DFT results

Task: estimate the B3LYP result for antifluorite Mg₂Si.
Answer: ΘD 586 K
As measured, it has a Debye temperature of 398 K.

Task: estimate the HSE06+D3 result for Th3P4-type La₃Se₄.
Answer: ΘD 259 K
As measured, La3Se4 (I-43d) has a Debye temperature of 195 K (calorimetric).

Q: What does r2SCANh give for Ni₃TeO₆ (R3)?
A: The ΘD is 571 K.

Q: What does PBE0 give for cubic SrF₂?
A: The ΘD is 374 K.
Experiment gives SrF2 (Fm-3m) a Debye temperature of 374.7 K (fluorite, 298 K, from elastic constants, Hill average of single-crystal constants, ultrasonic pulse).

Q: What does HSE06+D3 give for γ-CuI (F-43m)?
A: The ΘD is 175 K.
Experiment gives it a Debye temperature of 165 K (from elastic constants, from the elastic constants measured by Hanson et al.).

Q: What does r2SCAN0 give for RuIn₃ (P4₂/mnm)?
A: The ΘD is 320 K.
In the lab, RuIn3 (P42/mnm) shows a Debye temperature of 258 K (single crystal, calorimetric, specific heat).

Q: What does r2SCANh give for K4Si23 (Pm-3n)?
A: The ΘD is 594 K.
As measured, it has a Debye temperature of 577 K (type-I clathrate).

Task: estimate the B3LYP result for rock salt AgCl.
Answer: ΘD 144 K
When AgCl (Fm-3m) is measured, the Debye temperature is 183 K (298 K, calorimetric, fitted to room-temperature data).

Task: estimate the B3LYP result for rock-salt NaCl (Fm-3m).
Answer: ΘD 307 K
In the lab, NaCl (Fm-3m) shows a Debye temperature of 281 K (representative value).

Q: What does B3LYP give for antifluorite Mg₂Pb?
A: The ΘD is 261 K.
When it is measured, the Debye temperature is 274 K.

Q: What does HSEsol give for α-SnS (Pnma)?
A: The ΘD is 247 K.
Measurements on SnS (Pnma) find a Debye temperature of 270 K (orthorhombic, 80 K).

Q: What does r2SCAN0 give for Mo₂BC (Cmcm)?
A: The ΘD is 764 K.
When Mo2BC (Cmcm) is measured, the Debye temperature is 529 K (orthorhombic, calorimetric, counted per Mo atom only).

Q: What does r2SCANh give for cubic BaSnO₃?
A: The ΘD is 525 K.
Experiment gives it a Debye temperature of 497 K (cubic, single crystal, calorimetric).

Q: What does r2SCAN0 give for YNiC2 (Amm2)?
A: The ΘD is 632 K.
Experimentally, YNiC2 (Cm) has a Debye temperature of 582 K (calorimetric, relaxation calorimetry).

Q: What does r2SCAN0 give for GdRh₂Si₂ (I4/mmm)?
A: The ΘD is 483 K.

Q: What does HSE06+D3 give for CrB-type ZrNi?
A: The ΘD is 289 K.
Experiment gives it a Debye temperature of 270 K (CrB type).

Q: What does r2SCANh give for Mn5Si3-type Zr5Si3 (P63/mcm)?
A: The ΘD is 489 K.
In the lab, it shows a Debye temperature of 434 K (calorimetric, low-temperature specific heat).

Task: estimate the B3LYP result for EuZn2P2 (P-3m1).
Answer: ΘD 338 K

Task: estimate the r2SCAN0 result for BaMn₂As₂ (I4/mmm).
Answer: ΘD 259 K
In experiments on it, the Debye temperature is 246 K (tetragonal ThCr2Si2-type, calorimetric, low-temperature heat capacity).

Q: What does B3LYP give for In₄Se₃ (Pnnm) (remark: it relaxed far from the starting structure)?
A: The ΘD is 142 K.
Experiment gives it a Debye temperature of 198 K (from elastic constants, ultrasonic pulse-echo).

Task: estimate the B3LYP result for α-La₂S₃.
Answer: ΘD 280 K
Experimentally, it has a Debye temperature of 317 K (α).

Task: estimate the HSE06 hybrid DFT result for rock-salt RbI (Fm-3m).
Answer: ΘD 109 K
Measurements on it find a Debye temperature of 115 K (measured at about half the Debye temperature).

Q: What does HSEsol give for FeGa₃ (P4₂/mnm)?
A: The ΘD is 457 K.
When it is measured, the Debye temperature is 382 K (single crystal, calorimetric, T^3 term of heat capacity below 3 K).

Q: What does B3LYP give for PrNi₅ (P6/mmm)?
A: The ΘD is 332 K.
Experimentally, it has a Debye temperature of 334 K (calorimetric).

Task: estimate the HSE06 hybrid DFT result for clathrate-I Ba₄Au₃Ge₂₀ (remark: perhaps far from converged in the k-mesh).
Answer: ΘD 240 K
Experimentally, it has a Debye temperature of 251 K (type-I clathrate, diffraction, powder XRD ADPs).

Q: What does HSE06+D3 give for hexagonal close-packed Re?
A: The ΘD is 428 K.
Measurements on it find a Debye temperature of 415 K (hcp).

Q: What does B3LYP give for spinel MnCr₂S₄ (Fd3̄m)?
A: The ΘD is 408 K.

Q: What does r2SCAN0 give for tetradymite-type Sb₂Te₂Se (R3̄m)?
A: The ΘD is 155 K.

Q: What does HSE06 hybrid DFT give for AlB2-type MnB₂?
A: The ΘD is 901 K.
In the lab, MnB2 (P6/mmm) shows a Debye temperature of 632 K (calorimetric, low-temperature specific heat).

Q: What does r2SCAN0 give for PtHg₂ (P4/mmm)?
A: The ΘD is 185 K.
Experimentally, it has a Debye temperature of 167 K (tetragonal, from recoil-free fraction, two-phase HgPt + Hg2Pt sample, 199Hg Mössbauer spectroscopy).

Q: What does HSEsol give for fcc Ir?
A: The ΘD is 476 K.
In the lab, it shows a Debye temperature of 420 K (cubic).

Q: What does B3LYP give for LiCa3OsO6 (R-3c)?
A: The ΘD is 467 K.